{"formula": "PuCl3", "sg": "P63/m", "xc": "PET-OMat-S (machine-learned potential)", "volume [Å³ per atom]": 26, "expt.": "volume 24.99 Å³/atom (diffraction)"}
{"formula": "Zn₃InGaO₆", "sg": "R3m", "xc": "DFT (r2SCAN)", "volume [Å³ per atom]": 12}
{"formula": "post-perovskite magnesium metagermanate", "case": "+2% biaxial strain in the (010) plane", "xc": "DFT (r2SCAN)", "volume [Å³ per atom]": 9, "expt.": "unstrained MgGeO3 (C2/c): volume 10.88 Å³/atom (293 K, diffraction)"}
{"formula": "LaLu2In", "sg": "P4/mmm", "xc": "hybrid DFT (HSE06)", "volume [Å³ per atom]": 30}
{"formula": "α-cristobalite silicon(IV) oxide", "sg": "P4₁2₁2", "case": "+2% biaxial strain in the (110) plane", "xc": "Tersoff (force field)", "volume [Å³ per atom]": 16, "expt.": "unstrained SiO2 (P41212): volume 14.11 Å³/atom (10 K, diffraction)"}
{"formula": "AgIn₂", "sg": "P4/mmm", "xc": "DFT (r2SCAN)", "volume [Å³ per atom]": 23, "expt.": "AgIn2 (I4/mcm): volume 22.17 Å³/atom (diffraction)"}
{"formula": "AgAlSe2", "sg": "P3m1", "case": "+1.5% uniaxial strain along [1-100]", "xc": "hybrid DFT (HSE06)", "volume [Å³ per atom]": 22, "expt.": "unstrained AgAlSe2 (I-42d): volume 23.83 Å³/atom (diffraction)"}
{"formula": "CsGeTeS2", "sg": "P1", "xc": "r2SCAN-L", "volume [Å³ per atom]": 35}
{"formula": "Ti₆Mo₂CuNi₃", "sg": "I4mm", "xc": "PET-OMat-S (machine-learned potential)", "volume [Å³ per atom]": 15}
{"formula": "Sr₂Zn₄GaSnGe₂", "sg": "Amm2", "xc": "hybrid DFT (HSE06)", "volume [Å³ per atom]": 22}
{"formula": "Ba₂Nb₂Se₂OF₂", "sg": "I4/mmm", "xc": "DFT (PBEsol)", "volume [Å³ per atom]": 19}
{"formula": "Ba2NiPdO6", "sg": "P3m1", "xc": "PBEsol+U", "volume [Å³ per atom]": 14}
{"formula": "Be4Se3O", "sg": "P-43m", "xc": "DFT (r2SCAN)", "volume [Å³ per atom]": 14}
{"formula": "BaZrO₃ (barium zirconium oxide)", "sg": "R-3c", "xc": "SevenNet-0 (machine-learned potential)", "volume [Å³ per atom]": 15, "expt.": "BaZrO3 (Pm-3m): volume 14.73 Å³/atom (diffraction)"}
{"formula": "In₅NP₂As₂", "sg": "R3m", "case": "at 3 GPa", "xc": "HSEsol", "volume [Å³ per atom]": 23}
{"formula": "WTlOI3Br", "sg": "Cm", "xc": "r2SCAN+rVV10", "volume [Å³ per atom]": 30}
{"formula": "manganese aluminium boride MAB phase", "xc": "PET-OMat-S (machine-learned potential)", "volume [Å³ per atom]": 9, "expt.": "volume 9.35 Å³/atom (diffraction)"}
{"formula": "GeSi₂", "sg": "P-3m1", "xc": "Tersoff (force field)", "volume [Å³ per atom]": 21}
{"formula": "GaAlBiSb", "sg": "Cc", "xc": "PET-OMat-S (machine-learned potential)", "volume [Å³ per atom]": 32}
{"formula": "SnSi₅", "sg": "P3m1", "case": "-1.5% biaxial strain in the (0001) plane", "xc": "DFT (PBEsol)", "volume [Å³ per atom]": 22}
{"formula": "Pb₂AlTaO₆", "sg": "Fm-3m", "case": "-3% biaxial strain in the (001) plane", "xc": "hybrid DFT (HSE06)", "volume [Å³ per atom]": 12}
{"formula": "CsCl-type LiPd", "sg": "Pm-3m", "case": "+1% biaxial strain in the (111) plane", "xc": "MS-B86bl", "volume [Å³ per atom]": 13, "expt.": "unstrained LiPd (Pm-3m): volume 13.31 Å³/atom (diffraction)"}
{"formula": "V₂Mn₃Si", "sg": "R-3m", "xc": "DFT (r2SCAN)", "remark": "doubtful", "volume [Å³ per atom]": 13}
{"formula": "A15 Nb₃Ir", "xc": "DFT (r2SCAN)", "volume [Å³ per atom]": 17, "expt.": "volume 16.92 Å³/atom (diffraction)"}
{"formula": "Hf8Rh2AgAu", "sg": "I4/mmm", "case": "-1% biaxial strain in the (110) plane", "xc": "PET-MAD-S 1.6 (machine-learned potential)", "volume [Å³ per atom]": 19}
{"formula": "Y₁₀CuAu", "sg": "I4/mmm", "xc": "DFT (PBEsol)", "volume [Å³ per atom]": 28}
{"formula": "YInAl₂N₄", "sg": "I-4", "case": "+4.5% biaxial strain in the (001) plane", "xc": "DFT (r2SCAN)", "volume [Å³ per atom]": 13}
{"formula": "TaWV₂C₄", "sg": "P2/m", "xc": "HISS+SOC", "volume [Å³ per atom]": 10}
{"formula": "TaP (tantalum monophosphide)", "sg": "Pnma", "xc": "hybrid DFT (HSE06)", "volume [Å³ per atom]": 16}
{"formula": "Mg₃BN₃ (magnesium boronitride)", "sg": "P4/mmm", "case": "-2.4% uniaxial strain along [110]", "xc": "DFT (r2SCAN)", "volume [Å³ per atom]": 11, "expt.": "unstrained Mg3BN3 (P63/mmc): volume 12.46 Å³/atom (diffraction)"}
{"formula": "BaAu₃In", "sg": "I4mm", "xc": "r2SCAN+SOC", "volume [Å³ per atom]": 25}
{"formula": "ZrPt₂Ag", "sg": "P4/mmm", "xc": "DFT (r2SCAN)", "volume [Å³ per atom]": 17}